Computed values

Compound & Space group & Case & Functional & Remark & Result & experimental value \\
\hline
Sc5Sb4Se & I4/m & +1.5% uniaxial strain along [100] & r2SCAN & - & density of states within about 0.2 eV of the Fermi level 0.264 states/eV per atom; energy relative to the unstrained cell 2.087 meV/atom; uniaxial stress, positive in tension 1.838 GPa & - \\
Cu4 Ti3 & I4/mmm & (001)-plane biaxial strain: +1.2% & LDA & - & density of states within about 0.2 eV of the Fermi level 0.609 states/eV per atom; spin polarisation near the Fermi level 0.60 %; largest spin moment on one atom 0.196 μB & unstrained Cu4 Ti3 (I4/mmm): ordered moment 0.17 μB (single crystal, for Ti, 5 K, single-crystal neutron diffraction) \\
CaAlCl6 & Fm-3m & - & HSE03 & - & density of states within about 0.2 eV of the Fermi level 1.009 states/eV per atom & - \\
Hf4 Mo1 & R$\bar{3}$m & - & vdW-DF-cx & - & density of states within about 0.2 eV of the Fermi level 0.849 states/eV per atom & - \\
Mo2 Ru3 W1 & P$\bar{6}$m2 & - & WC & - & density of states within about 0.2 eV of the Fermi level 0.894 states/eV per atom & - \\
Mo5 Ti3 & Imm2 & - & PBEsol & - & density of states within about 0.2 eV of the Fermi level 1.110 states/eV per atom; shear modulus (Hill average) 49.56 GPa; Young's modulus (Hill average) 137.5 GPa; Poisson's ratio (Hill average) 0.388; longitudinal speed of sound in a polycrystal 5.656 km/s; transverse speed of sound in a polycrystal 2.424 km/s & - \\
Pd2 Ti1 & I4/mmm & 20 GPa & AM05 & - & density of states within about 0.2 eV of the Fermi level 0.616 states/eV per atom; mean Fermi velocity 3.636 10⁵ m/s & - \\
Fe1 S2 Se2 W1 & C2/m & - & HLE17 & - & density of states within about 0.2 eV of the Fermi level 0.569 states/eV per atom; spin polarisation near the Fermi level -3.87 %; largest spin moment on one atom 3.151 μB & - \\
Ga1 Mg3 Sn4 & Pmmm & - & LDA & - & density of states within about 0.2 eV of the Fermi level 0.434 states/eV per atom & - \\
Ge3 Ni2 & C2/c & - & optB88-vdW & - & density of states within about 0.2 eV of the Fermi level 0.376 states/eV per atom & - \\
Au1 Ca2 Pt1 & Amm2 & +2.4% axial strain in the [100] direction & r2SCAN & - & density of states within about 0.2 eV of the Fermi level 0.337 states/eV per atom; mean Fermi velocity 7.068 10⁵ m/s; uniaxial stress, positive in tension 1.374 GPa & - \\
Cu2 Ga2 La3 & C2/m & - & HSE06 & - & density of states within about 0.2 eV of the Fermi level 0.603 states/eV per atom & - \\
Al2 Au3 Ca2 Pd1 & P3m1 & - & vdW-DF3-opt2 & - & density of states within about 0.2 eV of the Fermi level 0.471 states/eV per atom & - \\
Ca6Mg2N & Fm-3m & - & r2SCAN & - & density of states within about 0.2 eV of the Fermi level 0.796 states/eV per atom & - \\
Ag1 Ir6 Pt1 & P4/mmm & - & BEEF-vdW & - & density of states within about 0.2 eV of the Fermi level 1.629 states/eV per atom & - \\
Ta2Au3 & I4/mmm & +2% uniaxial strain along [100], other dimensions held & r2SCAN & - & density of states within about 0.2 eV of the Fermi level 0.577 states/eV per atom; uniaxial stress, positive in tension 5.744 GPa & - \\
Fe1 Nb1 O6 Pb2 & Fm$\bar{3}$m & in the Pb$_{2}$AlNbO$_{6}$ lattice & MS0 & - & density of states within about 0.2 eV of the Fermi level 0.405 states/eV per atom; spin polarisation near the Fermi level -100 %; largest spin moment on one atom 0.839 μB & unstrained PbFe0.5Nb0.5O3 (alloy, rhombohedral perovskite, R3): ordered moment 2.55 μB (polycrystal, for Fe, 4.2 K, neutron diffraction) \\
C4 Zr5 & R$\bar{3}$m & - & LDA & - & density of states within about 0.2 eV of the Fermi level 0.427 states/eV per atom & - \\
Nb6FeRu & Pm-3 & - & r2SCAN & - & density of states within about 0.2 eV of the Fermi level 0.703 states/eV per atom; shear modulus (Hill average) 75.05 GPa; Young's modulus (Hill average) 201.4 GPa; elastic constant C11 378.1 GPa; elastic constant C12 129.8 GPa; elastic constant C44 52.93 GPa & - \\
Cu1 P1 Pt5 & P4/mmm & - & r2SCAN & - & density of states within about 0.2 eV of the Fermi level 0.735 states/eV per atom; shear modulus (Hill average) 71.65 GPa; Young's modulus (Hill average) 195.2 GPa; elastic constant C11 314.6 GPa; elastic constant C12 226.6 GPa; elastic constant C13 181.4 GPa & - \\
Hg1 Mg1 Pd2 Sr1 & I$\bar{4}$m2 & - & LDA (VWN) & - & density of states within about 0.2 eV of the Fermi level 0.377 states/eV per atom & - \\
C2 Mo2 V1 & R$\bar{3}$m & - & SCAN+rVV10 & - & density of states within about 0.2 eV of the Fermi level 0.518 states/eV per atom & - \\
L12 PtCu$_{3}$ & - & - & r2SCAN+SOC & - & density of states within about 0.2 eV of the Fermi level 0.464 states/eV per atom & - \\
UNCl & P4/nmm & +2% uniaxial strain along [001] & r2SCAN & doubtful & density of states within about 0.2 eV of the Fermi level 0.503 states/eV per atom; spin polarisation near the Fermi level 100 % & - \\